1. ordered Ga1.5Al0.5NAs (space group Pmm2): r²SCAN crystal density 5.293 g/cc, ⟨d_NN⟩ 2.117 Å, unit cell dimension a 3.566 Å, lattice constant b 3.612 Å, cell length c 10.08 Å, ⟨d⟩ from the N site to its 4 NNs 2.047 Å
2. IrTi (space group Pmma): PBEsol crystal density 13.57 g/cc, ⟨d_NN⟩ 2.653 Å, unit cell dimension a 4.410 Å, lattice constant b 2.881 Å, cell length c 4.623 Å, ⟨d⟩ from the Ir site to its 12 NNs 2.761 Å
3. KMg4Sr (space group F-43m): r²SCAN crystal density 1.914 g/cc, ⟨d_NN⟩ 3.431 Å, unit cell dimension a 9.193 Å, ⟨d⟩ from the K site to its 16 NNs 3.855 Å
4. Cl5K2STa (space group I4mm): r²SCAN crystal density 3.170 g/cc, ⟨d_NN⟩ 2.611 Å, unit cell dimension a 6.892 Å, cell length c 10.33 Å, ⟨d⟩ from the K site to its 12 NNs 3.518 Å
5. Ag5Li (space group Pmmm): r²SCAN crystal density 8.958 g/cc, ⟨d_NN⟩ 2.829 Å, unit cell dimension a 2.850 Å, lattice constant b 4.113 Å, cell length c 8.637 Å, ⟨d⟩ from the Li site to its 12 NNs 2.860 Å
6. Cl (space group I4/m): HSE06+D3 (remark: doubtful: two programs disagree under rVV10) crystal density 1.633 g/cc; vs measured: Cl2 (orthorhombic, Cmce): density 2030 kg/m³, or 2.03 g/cm³
7. ordered CaZnSi0.25Ge0.75 (space group Imm2): r²SCAN crystal density 4.304 g/cc, ⟨d_NN⟩ 2.690 Å, unit cell dimension a 4.239 Å, lattice constant b 16.55 Å, cell length c 7.345 Å, mean bond length at the Si site for 3-fold coordination 2.426 Å
8. Ag2F4Zn (space group I-4): r²SCAN crystal density 4.154 g/cc, ⟨d_NN⟩ 2.020 Å, unit cell dimension a 5.087 Å, cell length c 11.03 Å, ⟨d⟩ from the F site to its 3 NNs 2.182 Å
9. ScTe (space group P4/nmm): r²SCAN crystal density 5.583 g/cc, ⟨d_NN⟩ 2.918 Å, unit cell dimension a 4.017 Å, cell length c 6.363 Å, minimum distance from Sc to any other atom 2.918 Å; vs measured: ScTe (hexagonal, P63/mmc): density 5.65 g/cm³ (298 K)
10. RbMgAsBr5Cl (space group P1): HSE06 crystal density 3.289 g/cc, ⟨d_NN⟩ 2.662 Å, unit cell dimension a 6.811 Å, lattice constant b 6.815 Å, cell length c 7.718 Å, mean bond length at the Cl site for 2-fold coordination 2.519 Å
11. MgO (space group P63/m): r²SCAN crystal density 2.363 g/cc, ⟨d_NN⟩ 1.921 Å, unit cell dimension a 7.634 Å, cell length c 3.367 Å, ⟨d⟩ from the Mg site to its 4 NNs 1.972 Å; vs measured: MgO (magnesia, Fm-3m): density 3.58 g/cm³
12. ordered PbS0.5Te0.5 (space group I-42d): r²SCAN crystal density 5.745 g/cc, ⟨d_NN⟩ 2.930 Å, unit cell dimension a 6.910 Å, cell length c 13.90 Å, ⟨d⟩ from the Pb site to its 4 NNs 3.006 Å
13. Ag2NiPd5 (space group P2/m): r²SCAN crystal density 11.10 g/cc, ⟨d_NN⟩ 2.691 Å, unit cell dimension a 4.794 Å, lattice constant b 2.795 Å, cell length c 9.169 Å, cell angle beta (conventional cell) 100.9 °
14. Al2BGaSb4 (space group R3m): r²SCAN crystal density 4.867 g/cc, ⟨d_NN⟩ 2.523 Å, unit cell dimension a 4.201 Å, cell length c 41.62 Å, average distance from the Sb site to the atoms in its nearest-neighbour shell 2.577 Å
15. Cu2O5Sc2Sr3Te2 (space group I4/mmm): HSE06 crystal density 5.571 g/cc, ⟨d_NN⟩ 2.350 Å, unit cell dimension a 4.152 Å, cell length c 28.18 Å, ⟨d⟩ from the Te site to its 4 NNs 2.653 Å
16. ordered CsSnP0.5Sb0.5 (space group P3m1): HSE06 crystal density 4.823 g/cc, ⟨d_NN⟩ 3.082 Å, unit cell dimension a 4.302 Å, cell length c 14.09 Å, average distance from the Cs site to the atoms in its nearest-neighbour shell 3.983 Å
17. CdKSb (space group P63/mmc): HSE06 crystal density 4.303 g/cc, ⟨d_NN⟩ 3.133 Å, unit cell dimension a 4.831 Å, cell length c 10.43 Å, ⟨d⟩ from the K site to its 12 NNs 3.819 Å
18. AlBiCaO4 (space group C2/m): r²SCAN crystal density 5.018 g/cc, ⟨d_NN⟩ 1.871 Å, unit cell dimension a 11.38 Å, lattice constant b 5.680 Å, cell angle beta (conventional cell) 119.7 °, mean bond length at the Al site for 3-fold coordination 1.752 Å
19. B2Cs6O5S (space group Pm): r²SCAN crystal density 3.314 g/cc, ⟨d_NN⟩ 2.099 Å, unit cell dimension a 10.58 Å, lattice constant b 4.458 Å, cell length c 10.76 Å, cell angle beta (conventional cell) 113.2 °
20. Ag2CuRbSeTe (space group Cm): HSE06 crystal density 4.609 g/cc, ⟨d_NN⟩ 2.623 Å, unit cell dimension a 9.811 Å, lattice constant b 6.026 Å, cell length c 6.967 Å, cell angle beta (conventional cell) 91.68 °
21. AlLa2N5Sc2 (space group R3m): r²SCAN crystal density 5.776 g/cc, ⟨d_NN⟩ 2.335 Å, unit cell dimension a 3.340 Å, cell length c 41.49 Å, ⟨d⟩ from the La site to its 6 NNs 2.533 Å
22. HLiTe (space group P21/m): PBEsol crystal density 4.001 g/cc, ⟨d_NN⟩ 1.949 Å, unit cell dimension a 4.117 Å, lattice constant b 4.415 Å, cell length c 6.292 Å, cell angle beta (conventional cell) 100.4 °
23. RbK3Na2Sb2 (space group P3m1): HSE06 crystal density 2.632 g/cc, ⟨d_NN⟩ 3.466 Å, unit cell dimension a 5.649 Å, cell length c 11.24 Å, ⟨d⟩ from the Sb site to its 3 NNs 3.262 Å
24. GeMgO3 ilmenite: r²SCAN crystal density 4.967 g/cc, ⟨d_NN⟩ 1.897 Å, unit cell dimension a 4.945 Å, cell length c 13.73 Å, mean bond length at the Ge site for 6-fold coordination 1.909 Å; vs measured: density 4.97 g/cm³ (ilmenite), a = 4.937, c = 13.741 Å (298 K, X-ray powder diffraction)